DFT results

hexagonal indium mononitride was studied in LAK, where its cell volume per atom equals 16.2 Å3/atom. Experiment gives InN (P63mc) a volume of 15.39 Å³/atom (diffraction).

germanium carbide (#8) (+1.2% strain applied along the [010] axis) was studied in PET-OMAD-S (machine-learned potential), where its cell volume per atom equals 12.4 Å3/atom.

Within PET-OMat-S (machine-learned potential), PdAuBi8 (C222) (-1% biaxial strain in the (100) plane) is found to have a cell volume per atom of 29.2 Å3/atom.

Within GFN1-xTB (tight binding), W2S3Se (P21/m) is found to have a cell volume per atom of 17.5 Å3/atom.

Within PET-OMat-S (machine-learned potential), AlYO3 (#156) ((0001) in-plane biaxial strain of +1%) is found to have a cell volume per atom of 12.7 Å3/atom. When unstrained AlYO3 (P63/mmc) is measured, the volume is 12.34 Å³/atom (diffraction).

potassium tetrafluoroargentate(II) (#139) ((110) in-plane biaxial strain of +0.75%) was studied in r2SCAN, where its cell volume per atom equals 17.5 Å3/atom. As measured, unstrained K2AgF4 (Cmce) has a volume of 17.95 Å³/atom (200 K, diffraction).

Mo (Im-3m) was studied in MACE-MPA-0 (machine-learned potential), where its cell volume per atom equals 15.6 Å3/atom. Experiment gives Mo (Im-3m) a volume of 15.59 Å³/atom (diffraction).

Within PET-OMat-S (machine-learned potential), Mn2SeTe (#8) ((010) in-plane biaxial strain of +2%) is found to have a cell volume per atom of 29.5 Å3/atom.

Pb2CGe (#31) was studied in PET-MAD-S 1.6 (machine-learned potential), where its cell volume per atom equals 24.8 Å3/atom.

aluminum orthotantalate (#115) was studied in MACE-MPA-0 (machine-learned potential), where its cell volume per atom equals 10.2 Å3/atom. Measurements on AlTaO4 (C2/m) find a volume of 11.73 Å³/atom (diffraction).

Within SevenNet-0 (machine-learned potential), WSiC2 (#156) ((0001) in-plane biaxial strain of -3%) is found to have a cell volume per atom of 11.2 Å3/atom.

NiAs-type SnCu (#194) (under 9 GPa) was studied in SevenNet-0 (machine-learned potential), where its cell volume per atom equals 17.6 Å3/atom. Experiment gives SnCu (P63/mmc) at ambient pressure a volume of 19.33 Å³/atom (diffraction).